Compound; Symmetry; Theory; Remark; Result; experiment
211 MAX phase AlTa2C; -; rev-vdW-DF2; the same as without the splitting, since it is a metal in rev-vdW-DF2; highest phonon at Γ with LO-TO splitting 666 cm⁻¹; -
xenotime erbium phosphate; -; DFT-PBEsol; the highest polar mode's; TO phonon at Γ 1043 cm⁻¹; -
CoCO3 (cobalt carbonate); No. 167; r²SCAN+D4, Reuss's bound, as under hydrostatic pressure; -; bulk modulus 133 GPa; bulk modulus 125 GPa
InTiNi2; No. 225; DFT (LDA); -; "spin moment of Ni 0.00 μB; spin moment of Ti 0.00 μB"; -
AlNb2C MAX phase; -; DFT-HSE06; without LO-TO splitting; top optical phonon 665 cm-1; -
B33 NiZr; -; DFT-r2SCAN; -; "longitudinal speed of sound 5.14 km/s; transverse speed of sound 2.27 km/s; Debye temperature 293 K"; Debye temperature 270 K (CrB type)
In2BP3O12; No. 176; HSEsol; -; calculated band gap 6.19 eV; -
La10OSe14; No. 142; rev-vdW-DF2; -; energy of formation -2.21 eV/atom; -
β-K2SO4-type thallium selenate; -; B3LYP; it relaxed far from the starting structure; "lattice constant a 8.371 Å; lattice constant b 6.037 Å; lattice constant c 11.874 Å"; a = 7.927, b = 6.086, c = 10.934 Å (291 K, diffraction, on the paper's own axes)
ZnWO4; P2/c; PBE0; -; electronic permittivity 4.42; -
AuCu3-type In3Yb; -; BEEF-vdW; -; lattice constant a 4.717 Å; a = 4.616 Å (diffraction)
CuV2S4; Fd-3m; revPBE+D3; -; "spin moment of Cu 0.00 μB; spin moment of V 1.04 μB"; -
skutterudite cobalt triphosphide; -; PET-OMat (a learned potential that was trained on PBE), at its own relaxed structure and not DFT's; -; energy of formation -0.52 eV/atom; formation enthalpy -65 kcal/mol (298 K)
layered lithium cobalt oxide; No. 166; AM05; without LO-TO splitting; top optical phonon 582 cm-1; highest zone-centre phonon 594 cm⁻¹ (powder, Raman mapping)
Heusler AlHfNi2; -; DFT-r2SCAN; -; volume 13.8 Å³/atom; -
β-HfB2O5; -; RPBE; -; "lattice constant a 4.461 Å; lattice constant b 7.010 Å; lattice constant c 9.108 Å; cell angle β 90.52 degrees"; a = 4.385, b = 6.906, c = 8.976 Å (X-ray diffraction, on the paper's own axes)